Crystal  Symmetry  Method  Bulk modulus K [GPa]  measured
Mg<sub>3</sub>ZnCd<sub>2</sub>Se<sub>3</sub>Te<sub>3</sub>  Cm, no. 8  DFT-PBEsol  45  -
francium cesium gold selenide FrCsAu6Se4  No. 12  DFT-r2SCAN  13  -
Fe<sub>2</sub>Ni  Cmcm, no. 63  PET-OMat-S (machine-learned potential)  155  Fe2Ni (alloy, Fm-3m): bulk modulus 101.6 GPa (298 K, adiabatic)
Hg3Zn2Te5  I-4m2  Stillinger-Weber (force field)  46  -
K<sub>4</sub>NaLiB<sub>2</sub>P<sub>4</sub>  Cm, no. 8  MACE-MPA-0 (machine-learned potential)  23  -
Sc<sub>4</sub>FeTe  C2/c, no. 15  DFT-PBEsol  58  -
Co<sub>4</sub>Se<sub>4</sub>BrCl<sub>3</sub>  P1, no. 1  r²SCAN+rVV10  39  -
Y2AuSi2  P4/mbm  PET-OMAD-S (machine-learned potential)  87  -